Calculated properties

| Compound | Space group | System | Functional | Remark | Result | measured |
|---|---|---|---|---|---|---|
| Rb2TeBrF6 | Fm-3m | in the unit cell of Cs2TeBrF6 | WC | - | N(E) within ~0.2 eV of E_F 0.401 states/eV per atom | - |
| Si6C5Ge | Cm | under uniaxial strain of +1.6% in the [001] direction, other dimensions fixed | PBEsol | - | N(E) within ~0.4 eV of E_F 0.088 states/eV per atom; energy relative to the unstrained structure 3.116 meV per atom; applied uniaxial stress (σ > 0 for tension) 5.339 GPa | - |
| 2H-InAs | - | - | LDA | without LO-TO splitting | maximum zone-center phonon frequency (no LO-TO splitting) 224 1/cm | InAs (P63mc): highest zone-centre phonon = 217.2 cm⁻¹ (nanostructure, 78 K, Raman scattering) |
| CoPtPdZn | Pmm2 | -2% biaxial strain in the (100) plane | PBEsol | - | density of states at the Fermi level 0.972 states/eV per atom; average Fermi velocity 2.442 10⁵ m/s; DOS spin polarization near E_F -72.41 %; largest on-site spin moment 1.919 μ_B | - |
| Al4PdEu | Pmma | - | PBE+U | - | largest on-site spin moment 6.720 μ_B | - |
| NbTaLi2O6 | R3 | uniaxially strained by +2% along [0001] | PBEsol | - | effective mass of electrons 1.23 m₀ | - |
| NiPtSi2 | Pmc2_1 | uniaxially strained by -3.6% along [010] | PBEsol | - | mean atomic volume 13.2 A^3/atom | - |
| NaCl-type TmAs | - | - | MACE-MPA-0 (machine-learned potential) | - | mean atomic volume 23.8 A^3/atom | volume = 23.28 Å³/atom (diffraction) |